First-principles data

| Compound | Symmetry | experimental value | Functional | Volume [Å³ per atom] |
|---|---|---|---|---|
| Fe3P | I-4 | - | r²SCAN | 11.4 |
| hexagonal TbB3O6 | P63, #173 | TbB3O6 (C2/c): volume 9.72 Å³/atom (293 K, diffraction) | PBE | 8.8 |